DFT results

crystal, space group, system, experiment, functional, remark, volume [Å³ per atom]
B5P2NSb2, No. 160, -, -, PET-OMat-S (machine-learned potential), -, 13.3
PdPt2Si4, No. 166, -, -, PBEsol, -, 15.8
GeHBr3, No. 173, -, -, rVV10, -, 29.0
NbW3S3Se5, P3m1, +2% biaxial strain in the (0001) plane, -, GFN1-xTB (tight binding), doubtful: it relaxed to a cell whose proportions differ from the given one's by over 8%, 18.4
TiFe5Co3, No. 44, -, -, r2SCAN, doubtful, 11.9
rock-salt CdSe, -, -, CdSe (P63mc): volume = 28.05 Å³/atom (diffraction), PET-MAD-S 1.6 (machine-learned potential), -, 22.9
ordered ZnS0.5Se0.5, No. 8, -, -, PBEsol, -, 20.8
Cu2CdSiS4, Ama2, -, Cu2CdSiS4 (Pmn21): volume = 19.24 Å³/atom (diffraction), MACE-MPA-0 (machine-learned potential), -, 20.6
Lu2RhCuGe4, Amm2, -2% uniaxial strain along [010], -, MACE-MPA-0 (machine-learned potential), -, 18.3
La6Sn3O2, No. 139, -, -, r2SCAN, -, 29.2
Ca3MnN3, No. 63, -, -, PBEsol, not the ground state, 14.9
YAgCuCd, F-43m, -, -, optPBE-vdW, -, 20.2
Ni3AgCu4, P2/m, -, -, PBEsol, -, 11.6
Ti5TaSb2, No. 115, +1% [001] uniaxial strain, -, r2SCAN, -, 17.8
Pd3CoPtNi5, Pm, +3% biaxial strain in the (001) plane, -, EAM (force field), -, 12.9
FePt2Pd, No. 47, -, -, HSE06, -, 14.6
In2Bi3Sb, No. 187, -3% [0001] uniaxial strain, -, PBEsol, "doubtful: the k-mesh, or the interpolation on it, may be too coarse", 28.4
ordered VPtSe3.5Te0.5, No. 156, without spin polarization, -, r2SCAN+D3(BJ), -, 21.9
AlB2-type U2Ti, -, -, -, HSE06, -, 17.9
Ba2ZnAsBi, No. 11, under biaxial strain of -2% in the (010) plane, -, PET-MAD-S 1.6 (machine-learned potential), -, 35.2
Hf4TiMo, No. 38, -, -, HSE06, -, 20.6
Al4SiO4, No. 36, -, -, r2SCAN, -, 15.5
Au2ZnSnS4, No. 121, -, -, SCAN, -, 22.3
BaPtO3, No. 182, -, -, PBEsol, -, 16.9